Calculated properties

formula & space group & experiment & functional & average volume per atom [Å^3/atom] \\
\hline
La2Au3InGe4 & P-4m2 & - & r2SCAN meta-GGA & 21.8 \\
ZrTeS & R3m & - & r2SCAN+rVV10 & 27.5 \\
LaPt2Zn & R-3m & - & r2SCAN meta-GGA & 20.7 \\
PuIClF & R3m & - & r2SCAN+rVV10 & 26.2 \\
Zr6TaRh5 & Immm & - & r2SCAN meta-GGA & 17.9 \\
Ca3Cu4Sn7 & C2/m & - & r2SCAN meta-GGA & 22.4 \\
CaAg4Al6 & P-6m2 & - & r2SCAN meta-GGA & 18.3 \\
Ca2AuZn4Ge3 & P-4m2 & - & r2SCAN meta-GGA & 19.0 \\
HoNiAl2 & Cmcm & - & r2SCAN meta-GGA & 17.4 \\
MgS & Pm-3n & MgS (Fm-3m): volume 17.61 Å³/atom (diffraction) & r2SCAN+rVV10 & 27.7 \\
NaBr2F8 & I422 & - & r2SCAN meta-GGA & 15.8 \\
HfAlB4 & Immm & - & r2SCAN meta-GGA & 9.4 \\
LaYNi2 & Amm2 & - & r2SCAN meta-GGA & 21.2 \\
triclinic FeVO4 & P-1 & volume 12.85 Å³/atom (diffraction) & r2SCAN+U & 13.0 \\
LaAuGa3 & I4mm & - & r2SCAN meta-GGA & 20.5 \\
Ba2Pd3GaSn4 & P-4m2 & - & r2SCAN meta-GGA & 24.8 \\